WSe2 in P-6m2, +3% biaxial strain in the (0001) plane, other dimensions held by GFN1-xTB (tight binding) (remark: doubtful: it relaxed to a cell whose proportions differ from the given one's by over 8%) => hole mass (harmonic mean over directions) 0.705 m_e, energy relative to the unstrained cell 20.61 meV/atom, mean in-plane stress, positive in tension 5.350 GPa [expt.: WSe2 (1H monolayer, P63/mmc): hole mass = 0.4 m_e (monolayer, doped, scanning SET compressibility)]